Calculated properties

MnO (space group #166), neutral manganese-site vacancy, supercell of 28 atoms, under manganese-rich conditions by AM05 => formation enthalpy -0.50 eV
Hf2CSn MAX phase by GGA-PBEsol => near-Fermi-level density of states (DOS, window half-width ≈ 0.4 eV) 0.352 states/eV per atom
NaGdO2 (space group I41/amd) by GGA-PBE => mean atomic volume 14.5 A^3/atom [measured: volume 14.28 Å³/atom (diffraction)]
GaAlNb6 (space group #200) by r²SCAN => cell parameter a 5.168 Å, ρ 7.870 g/cm³, mean NN distance 2.634 Å, average distance from Ga to its 12 nearest neighbors 2.897 Å
GeSn3Si2N8 (space group #6) by PET-OMat-S (machine-learned potential) => incompressibility 146 GPa
In3Sb2P (space group #119) by GGA-PBE => ρ 5.189 g/cm³, mean NN distance 2.751 Å, cell parameter a 4.562 Å, c-axis length 19.03 Å, average distance from Sb to its 4 nearest neighbors 2.841 Å, average distance from P to its 4 nearest neighbors 2.662 Å
Zr3HfCN3 (space group #160) by GGA-PBE => cell parameter a 3.261 Å, c-axis length 31.98 Å
CoFeB (space group #69), (110)-oriented surface, slab thickness = 3.5 Å by GGA-PBEsol => E_surf 2.96 J/m^2
MoW2 (space group #67) by PET-MAD-S 1.6 (machine-learned potential) => heat of formation 0.00 eV atom⁻¹
Hg2MgSTe2 (space group #156), (11-20)-oriented surface, slab thickness = 4.5 Å by HSE => theoretical band-gap energy 2.50 eV
AlGaInP3 (space group #156) by GGA-PBE => lowest optical-branch frequency at the BZ center (negative for an imaginary mode) 58.57 cm-1
β-GaAlO3, (100)-oriented surface, slab thickness = 17.7 Å by GGA-PBE => ionization potential (IP) 7.04 eV
L10 NiFe (space group P4/mmm), (110) surface, 7.0 Å film by WC (remark: doubtful: it includes the strain energy of another functional's geometry) => E_surf 2.76 J/m^2
WOS (space group #65), (100)-oriented surface, slab thickness = 10.4 Å by PET-MAD-S 1.6 (machine-learned potential) => E_surf 0.65 J/m^2
AlNaSSe (space group #160), (11-20)-oriented surface, slab thickness = 12.6 Å by PBE0@PBE => theoretical band-gap energy 3.69 eV
C, substitutional nitrogen in a sheet, 5.56% N-doped, at an in-plane biaxial strain of +1.5% by GGA-PBE => E_vac − EF 3.42 eV
WTaSe4 (space group #187) by PBE+D3(BJ) => near-Fermi-level density of states (DOS, window half-width ≈ 0.4 eV) 0.360 states/eV per atom
Sn3S5Se (space group #8), nanosheet, thickness of 2 layers by PBE+D3(BJ) => harmonic average of the effective mass of holes over crystal directions 0.440 m_0
MoW2Si6 (space group #21), (001)-oriented surface, slab thickness = 6.6 Å by GGA-PBEsol => E_surf 2.34 J/m^2
HfBa2O4 (space group #139), (001)-oriented surface, slab thickness = 20.4 Å by HSE06@PBE => ionization potential (IP) 4.90 eV
TaN (space group P-62m), (10-10) surface, 7.4 Å film by DFT-LDA => mean NN distance 2.063 Å, film thickness t from the outermost nuclear positions 5.558 Å, shortest interatomic distance 2.030 Å
Ru2LaP2 (space group #139) by GGA-PBE => cell parameter a 4.045 Å, c-axis length 10.87 Å [measured: a = 4.025, c = 10.662 Å (ThCr2Si2-type tetragonal, powder X-ray diffraction)]
BiSbTe3, neutral tellurium-on-antimony antisite in a sheet, cell size N_atoms = 20 by GGA-PBEsol (remark: doubtful) => E_vac − EF 4.52 eV
InSc3N4 (space group #123), (110)-oriented surface, slab thickness = 11.3 Å by GGA-PBE => electron affinity χ 3.05 eV
GeSb2S2Te2 (space group R3m) by rev-vdW-DF2 (remark: doubtful: the gap is so narrow that the bands may be inverted) => harmonic average of the effective mass of holes over crystal directions 0.087 m_0
AlCuCo (space group #216), (110)-oriented surface, slab thickness = 5.9 Å by MACE-MPA-0 (machine-learned potential) => E_surf 1.22 J/m^2
Al3ScO6 (space group #146), neutral scandium-on-aluminum antisite (site 1 of 3), relative to the pure elements, supercell of 40 atoms by MACE-MPA-0 (machine-learned potential) => formation enthalpy -0.53 eV
InNi2Sc2 (space group #127), neutral nickel-site vacancy, cell size N_atoms = 30 by GGA-PBEsol => average displacement of first-nearest-neighbor atoms away from the defect site -0.004 Å, greatest distance moved by any host atom 0.087 Å
stishovite (SiO2) (space group #136), (001)-oriented surface, slab thickness = 6.7 Å by GGA-PBEsol => electron affinity χ 4.48 eV [measured: SiO2 (amorphous): electron affinity 0.9 eV (300 K, approximate)]
Zn2Mg3O5 (space group #12) by rigid-ion Morse (force field) => mean atomic volume 9.3 A^3/atom
SnNi3 (space group #194) by LDA (VWN) (remark: doubtful) => near-Fermi-level density of states (DOS, window half-width ≈ 0.2 eV) 0.630 states/eV per atom
Cd2SeTe (space group #160) by GGA-PBE => heat of formation -0.53 eV atom⁻¹